PBE0@PBE gives hexagonal GST a calculated smallest direct gap of 1.028 eV. In experiments on it, the optical gap is 0.5 eV (hexagonal). PBE0@PBE gives Rb₂TaNbO₆ in P4/mmm a calculated smallest direct gap of 4.338 eV. LDA gives Cd2Zn3SeTe4 in R3m a calculated smallest direct gap of 0.471 eV. HSE06@PBE predicts that CsCNS in Pnma ((001) in-plane biaxial strain of +0.5%) has a calculated smallest direct gap of 5.392 eV. HSE06@PBE predicts that cubic potassium antimonide (3 GPa) has a calculated smallest direct gap of 2.548 eV. In the lab, K3Sb (cubic, Fm-3m) shows a band gap of 1.4 eV (p-type photocathode). GW (G₀W₀@PBE) predicts that KCl (potassium chloride) in P6₃/mmc has a calculated smallest direct gap of 7.808 eV. Measurements on KCl (rocksalt, Fm-3m) find a band gap of 8.4 eV. PBEsol gives Pb₂Hg₂S₃Se in P3m1 (same cell size and shape as Pb₂Cd₂S₃Se) a calculated smallest direct gap of 0.264 eV. GW (G₀W₀@PBEsol) gives α-quartz silica (+3% [11̄00] uniaxial strain) a calculated smallest direct gap of 9.082 eV. In experiments on unstrained SiO2 (P42/mnm), the optical gap is 8.75 eV (single crystal, 290 K, optical absorption threshold). PBEsol gives anatase HfO2 in I41/amd (+1% biaxial strain in the (001) plane, other dimensions held) a calculated smallest direct gap of 4.551 eV. In the lab, unstrained HfO2 (monoclinic, P21/c) shows a smallest direct gap of 5.61 eV (powder, 300 K, diffuse reflectance). PBEsol gives Pb2HfSnO6 in I4mm (on the lattice of Pb2HfTiO6) a calculated smallest direct gap of 2.749 eV. HSE06 predicts that cubic perovskite barium zirconate ((111) in-plane biaxial strain of +2%) has a calculated smallest direct gap of 4.593 eV. Experimentally, unstrained BaZrO3 (cubic perovskite, Pm-3m) has a smallest direct gap of 5.3 eV (Γ-Γ). HSE06@PBE predicts that 3R-WS2 in R3m (-2.4% biaxial strain in the (0001) plane) has a calculated smallest direct gap of 2.894 eV. When unstrained WS2 (3R, R3m) is measured, the smallest direct gap is 2.06 eV (77 K, A exciton transition energy, exciton binding not added). GLLB-SC gives In₂GaP₃ in Imm2 (+0.75% [100] uniaxial strain) a calculated smallest direct gap of 1.966 eV. PBEsol gives an ultrathin sheet of Hf₂SnS₆ a calculated smallest direct gap of 1.516 eV. PBEsol predicts that Ag₃CuCl₂Br₂ in R3̄m (4 GPa) (remark: doubtful: the gap is so narrow that the bands may be crossed or inverted) has a calculated smallest direct gap of 0.052 eV. GW (G₀W₀@PBE) predicts that wurtzite CdTe in P63mc has a calculated smallest direct gap of 1.325 eV. Experimentally, CdTe (P63mc) has a band gap of 1.47 eV (film, UV-Vis absorption). HSE06 gives Y₂ZrO₅ in C2/c a calculated smallest direct gap of 6.086 eV. PBEsol gives Li₂YInO₄ in I4̄m2 a calculated smallest direct gap of 3.002 eV. PBE0@PBE gives HfZrSi2O8 in I-4m2 (+1.6% biaxial strain in the (001) plane, other dimensions held) a calculated smallest direct gap of 7.731 eV. HSE06@PBE predicts that WMoSe₂Te₂ in P3m1 has a calculated smallest direct gap of 1.706 eV. GW (G₀W₀@PBE) predicts that SiGe in P3m1 has a calculated smallest direct gap of 1.106 eV. HSE06+D3(BJ)-ATM gives MgScGaSnN₄ in Pm ((100) plane strained biaxially by +3.6%, remaining dimensions unchanged) a calculated smallest direct gap of 2.092 eV. PBE0 predicts that Ga₅InN₆ in P4/mmm has a calculated smallest direct gap of 2.868 eV. LDA predicts that Pb₂HfZrS₆ in Pmm2 has a calculated smallest direct gap of 1.075 eV.